{"compound": "hexagonal ordered Ta₀.₅Nb₀.₅N", "space_group": "P6̄m2", "system": "+4.5% strain along [112̄0], no Poisson relaxation", "method": "TPSS", "density of states within about 0.2 eV of the Fermi level [states/eV per atom]": 0.066}
{"compound": "zinc-blende GaP", "space_group": "F-43m", "system": "at 3 GPa", "method": "GGA-PBEsol", "hole mass (harmonic mean over directions) [m_e]": 0.217, "observed": "GaP (F-43m) at ambient pressure: hole mass = 0.67 m_e (300 K)"}
{"compound": "B2 VRu", "space_group": "Pm3̄m", "method": "r²SCAN", "volume [Å³ per atom]": 13, "observed": "volume = 13.50 Å³/atom (diffraction)"}
{"compound": "α-GeTe", "system": "pressure: 6 GPa", "method": "GGA-PBEsol", "lattice constant a [Å]": 4.051, "lattice constant c [Å]": 9.997, "density [g/cm³]": 7.022, "mean distance to the nearest neighbour [Å]": 2.798, "shortest distance from Te to its first shell of neighbours [Å]": 2.798, "longest distance from Te to its first shell of neighbours [Å]": 2.949, "observed": "GeTe (R3m) at ambient pressure: a = 4.163 Å (powder X-ray diffraction), density = 6.2 g/cm³ (approximate)"}
{"compound": "orthorhombic ordered Si₀.₅Ge₀.₅", "space_group": "Imm2", "method": "GGA-PBE", "transverse speed of sound in a polycrystal [km/s]": 3.806, "elastic Debye temperature [K]": 446.9}
{"compound": "tetragonal TaVC₂", "space_group": "P4/mmm", "system": "same cell size and shape as TaNbC₂", "method": "PET-OMAD-S (machine-learned potential)", "bulk modulus [GPa]": 206}
{"compound": "rutile SnO2", "space_group": "P42/mnm", "system": "-1% biaxial strain in the (001) plane", "method": "GGA-PBE", "lowest optical phonon at the zone centre (negative if imaginary) [cm⁻¹]": 100.7}
{"compound": "rhombohedral ordered Mg₀.₅Zn₀.₅O", "space_group": "R3̄m", "method": "GGA-PBEsol", "hole mass (harmonic mean over directions) [m_e]": 1.150}
{"compound": "Zn5S3SeTe", "space_group": "Imm2", "system": "-0.5% biaxial strain in the (001) plane", "method": "WC", "remark": "doubtful", "hole mass (harmonic mean over directions) [m_e]": 0.469}
{"compound": "SnSi5C6", "space_group": "P3m1", "method": "r²SCAN", "mean electron effective mass [electron masses]": 0.42}
{"compound": "orthorhombic TiMoSi₂", "space_group": "Pmmm", "method": "LDA", "remark": "without LO-TO splitting", "highest zone-center phonon frequency [cm⁻¹]": 436}
{"compound": "Ge5SiN8", "space_group": "I-4", "system": "+6.75% shear strain between [100] and [001]", "method": "GGA-PBE", "mean distance to the nearest neighbour [Å]": 1.813, "shortest distance from Ge to its first shell of neighbours [Å]": 1.831, "longest distance from Ge to its first shell of neighbours [Å]": 1.909}
{"compound": "hexagonal KFe₂Hg₉", "space_group": "P6/mmm", "method": "GGA-PBE", "density of states within about 0.4 eV of the Fermi level [states/eV per atom]": 0.800, "spin polarisation near the Fermi level [%]": -55.90, "largest spin moment on one atom [μB]": 2.812}
{"compound": "orthorhombic Al₃BP₂As₂", "space_group": "Pmm2", "method": "MACE-MPA-0 (machine-learned potential)", "bulk modulus [GPa]": 92}
{"compound": "orthorhombic ordered Zr₀.₃₇₅Hf₀.₆₂₅Si", "space_group": "Pmm2", "system": "pressure: 2 GPa", "method": "GGA-PBE", "lattice constant a [Å]": 3.891, "lattice constant b [Å]": 7.538, "lattice constant c [Å]": 9.625, "density [g/cm³]": 8.181, "mean distance to the nearest neighbour [Å]": 2.713, "mean distance from the Hf site to its first shell of neighbours [Å]": 2.937}
{"compound": "GaAlAs2", "space_group": "P3m1", "method": "AM05", "computed band gap [eV]": 1.0}
{"compound": "trigonal Y₃Sc₂InN₆", "space_group": "P3m1", "method": "GGA-PBE", "computed smallest direct gap [eV]": 1.048}
{"compound": "monoclinic MgCdZnO₃", "space_group": "Cm", "system": "(001) in-plane biaxial strain of +3%, no out-of-plane cell relaxation", "method": "GGA-PBE", "mean in-plane stress, positive in tension [GPa]": 6.136}
{"compound": "tetragonal AlB₃N₄", "space_group": "P4̄m2", "system": "ε_biax = -3% in the (110) plane", "method": "LDA", "computed smallest direct gap [eV]": 3.074}
{"compound": "ZrCoBi", "space_group": "F-43m", "system": "+4.5% biaxial strain in the (110) plane", "method": "GGA-PBE", "remark": "doubtful", "mean electron effective mass [electron masses]": 1.56}
{"compound": "tetragonal Ga₃As₂Sb", "space_group": "I4̄m2", "method": "LDA", "volume [Å³ per atom]": 24}
{"compound": "NbN", "space_group": "Fm-3m", "method": "GGA-PBE", "density of states within about 0.2 eV of the Fermi level [states/eV per atom]": 0.455, "mean Fermi velocity [10⁵ m/s]": 8.640}
{"compound": "trigonal AgAuCuSn", "space_group": "P3m1", "method": "PET-MAD-S 1.6 (machine-learned potential)", "formation energy [eV per atom]": 0.2}
{"compound": "orthorhombic VSnS₄", "space_group": "Cmmm", "system": "pressure: 2 GPa", "method": "GGA-PBEsol", "computed band gap [eV]": 0.0}
{"compound": "Pt3RhAl4", "space_group": "R3", "method": "TPSS", "computed band gap [eV]": 0.0}
{"compound": "RuPtPdNi", "space_group": "Pmmm", "system": "+1.5% shear strain between [001] and [010]", "method": "GGA-PBEsol", "remark": "doubtful", "mean Fermi velocity [10⁵ m/s]": 3.003}
{"compound": "trigonal Ga₄TeSe₂S", "space_group": "P3m1", "system": "ε_biax = -4.5% in the (0001) plane", "method": "r²SCAN", "computed band gap [eV]": 0.3}
{"compound": "trigonal MoReSn₂Se₈", "space_group": "P3m1", "method": "LDA", "density of states within about 0.4 eV of the Fermi level [states/eV per atom]": 0.430}
{"compound": "CoPdNi2", "space_group": "R3m", "method": "MACE-MPA-0 (machine-learned potential)", "elastic constant C44 [GPa]": 84.57, "Poisson's ratio (Hill average)": 0.301, "longitudinal speed of sound in a polycrystal [km/s]": 5.787, "transverse speed of sound in a polycrystal [km/s]": 3.090, "elastic Debye temperature [K]": 445.7}
{"compound": "trigonal Li₂CaSiO₄", "space_group": "P3₁21", "system": "-1.2% [0001] uniaxial strain", "method": "HSE06@PBE", "computed band gap [eV]": 6.7}
{"compound": "orthorhombic Pb₃ZrTi₂O₉", "space_group": "Pmm2", "system": "+1.5% strain along [100], no Poisson relaxation", "method": "GGA-PBEsol", "mean distance to the nearest neighbour [Å]": 2.024, "shortest distance from Pb to its first shell of neighbours [Å]": 2.473, "longest distance from Pb to its first shell of neighbours [Å]": 2.916}
{"compound": "orthorhombic KCuZrS₃", "space_group": "Cmcm", "system": "ε_biax = -1% in the (100) plane", "method": "GGA-PBE", "remark": "doubtful", "hole mass (harmonic mean over directions) [m_e]": 0.554}